When orthorhombic AlCoMoRh₅ (Pmmm) is calculated with PET-OMat-S (machine-learned potential) (remark: without LO-TO splitting), the highest zone-center phonon is 273 cm⁻¹. We ran SevenNet-0 (machine-learned potential) on tetragonal AlBiCa₂O₆ (I4/m) (remark: without LO-TO splitting) and found that its highest zone-center phonon is 667 cm⁻¹. When trigonal BiI₆KSr (P312) is calculated with MACE-MPA-0 (machine-learned potential) (remark: without LO-TO splitting), the highest zone-center phonon is 133 cm⁻¹. We ran MACE-MPA-0 (machine-learned potential) on rhombohedral Pb₄Se₂SnTe₃ (R3m) (under biaxial strain of -1.5% in the (0001) plane) (remark: without LO-TO splitting) and found that its highest zone-center phonon is 154 cm⁻¹. We ran MACE-MPA-0 (machine-learned potential) on rhombohedral AsCdInS (R3m) (remark: without LO-TO splitting) and found that its highest zone-center phonon is 260 cm⁻¹. We ran r2SCAN+D3(BJ) on Ti3S4Te2 (P3m1) (on the lattice of Zr3S4Te2) (remark: without LO-TO splitting) and found that its highest zone-center phonon is 319 cm⁻¹. We ran PET-OMat-S (machine-learned potential) on trigonal Cu₂P₂Zr (P3̄m1) (remark: without LO-TO splitting) and found that its highest zone-center phonon is 328 cm⁻¹. When monoclinic BiNa₂Se₄Y (P2/m) is calculated with MACE-MPA-0 (machine-learned potential) (remark: without LO-TO splitting), the highest zone-center phonon is 201 cm⁻¹. When CuAlSnS4 (I-4) (on the lattice of CuAlSnSe4) is calculated with MACE-MPA-0 (machine-learned potential) (remark: without LO-TO splitting), the highest zone-center phonon is 345 cm⁻¹. We ran LDA on tetragonal Bi₄GeHg₂Si (I4̄) (remark: without LO-TO splitting) and found that its highest zone-center phonon is 284 cm⁻¹. We ran PET-OMat-S (machine-learned potential) on cubic In₂NNi₆ (Fm3̄m) (remark: without LO-TO splitting) and found that its highest zone-center phonon is 532 cm⁻¹. When trigonal AuCoIn₃ (P3m1) is calculated with PBEsol (remark: without LO-TO splitting), the highest zone-center phonon is 187 cm⁻¹. When rhombohedral AgBr₂Rb (R3̄m) (at the lattice parameters of RbKBr₂) is calculated with r2SCAN (remark: without LO-TO splitting), the highest zone-center phonon is 85 cm⁻¹. When Na2Ga2O2SSe (Pm) (+2% biaxial strain in the (001) plane, other dimensions held) is calculated with r2SCAN (remark: without LO-TO splitting), the highest zone-center phonon is 694 cm⁻¹. We ran r2SCAN on orthorhombic CdPb₄S₂Se₃ (Imm2) (remark: without LO-TO splitting) and found that its highest zone-center phonon is 234 cm⁻¹. We ran HSE06 on tetragonal GeMn₂Pt (P4/mmm) (remark: without LO-TO splitting) and found that its highest zone-center phonon is 234 cm⁻¹. We ran r2SCAN on orthorhombic Au₂Cs₃I (Immm) (remark: without LO-TO splitting) and found that its highest zone-center phonon is 84 cm⁻¹. When KCa2InI6 (R3) is calculated with PET-MAD-S 1.6 (machine-learned potential) (remark: without LO-TO splitting), the highest zone-center phonon is 180 cm⁻¹. Measurements on unstrained ZrO2 (tetragonal, P42/nmc) find a highest zone-centre phonon of 648 cm⁻¹ (powder, Raman spectroscopy). When tetragonal zirconium oxide (ZrO₂) (P4₂/nmc) (+1.5% shear deformation between [100] and [001]) is calculated with r2SCAN (remark: without LO-TO splitting), the highest zone-center phonon is 647 cm⁻¹. We ran PET-OMat-S (machine-learned potential) on orthorhombic ScTiW (Imma) (remark: without LO-TO splitting) and found that its highest zone-center phonon is 241 cm⁻¹. When tetragonal CuHfRh₂ (P4/mmm) is calculated with MACE-MPA-0 (machine-learned potential) (remark: without LO-TO splitting), the highest zone-center phonon is 210 cm⁻¹. When orthorhombic Ag₂CdGeSe₂Te₂ (Fmm2) is calculated with PBEsol (remark: without LO-TO splitting), the highest zone-center phonon is 237 cm⁻¹. We ran PBEsol on trigonal IO₆PtRb (P312) (under biaxial strain of -1.6% in the (112̄0) plane) (remark: without LO-TO splitting) and found that its highest zone-center phonon is 651 cm⁻¹. When tetragonal Al₅MoNbTi (P4/mmm) is calculated with PBEsol (remark: without LO-TO splitting), the highest zone-center phonon is 340 cm⁻¹.